First-principles data

Formula  Symmetry  System  Functional  Remark  Result  measured
Ag2 As3 Sr3  Immm  -  r2SCAN meta-GGA  -  calculated bandgap 0.17 eV  -
Nb11ReSi24  C222  -  r2SCAN meta-GGA  -  formation energy per atom -0.51 eV atom⁻¹  -
Hf12 Ru1 Ti35  Pm  -  r2SCAN meta-GGA  -  mean atomic volume 18.5 Å³/atom  -
CaAl2ThO6  Pmn21  -  r2SCAN meta-GGA  -  EST (electron) 0.81 eV; self-trapped electron level depth 1.78 eV  -
Mg2RhPt2  I4/mmm  (112) surface  DFT (PBEsol)  -  vacuum work function 4.43 eV  -
Mg3 S1 Se2  P-3m1  -  r2SCAN+rVV10  -  crystallographic density Dx 3.78 g/cm^3; energy relative to the most stable decomposition products 12 meV atom⁻¹; cohesive energy 3.85 eV atom⁻¹  -
Al1 N1 Ta3  Cmcm  (130) face  r2SCAN meta-GGA  -  E_ads(H) from r2SCAN -0.95 eV  -
Ba3 Mg4 Si4  Immm  (011) face  r2SCAN meta-GGA  -  VBM depth below vacuum 2.13 eV  -
N1 O3 Rb2 Sr1 Ta1  Pc  -  r2SCAN+rVV10  -  mean atomic volume 17.1 Å³/atom  -
Ge2TeS3  I-4  (103) surface  r2SCAN meta-GGA  perhaps lowered by a distortion  specific surface energy 0.40 J/m^2  -
Ge1 Pb1 Sn2 Te4  R3m  -  HSE06 hybrid DFT  -  calculated bandgap 0.67 eV  -
Hf6 Pd7 Zr8  I4/mmm  -  DFT (PBEsol)  -  shear modulus G 56 GPa; tensile modulus 149 GPa  -
Fe1 Li1 O2  P6₃mc  (10-11) face  r2SCAN meta-GGA  may be polar  specific surface energy 1.12 J/m^2  -
As1 In2 O8 V1  Amm2  neutral O vacancy defect  r2SCAN meta-GGA  -  vacancy-induced change in total magnetic moment 0.00 μB  -
F5 W1  P-1  -  r2SCAN+rVV10  -  formation energy per atom -2.77 eV atom⁻¹  F5 W1 (C2/m): formation enthalpy = -1457 kJ/mol (alkaline hydrolysis calorimetry)
Bi2 Mn1 Y1  P4/nmm  -  r2SCAN meta-GGA  -  shear modulus G 34 GPa; tensile modulus 85 GPa  -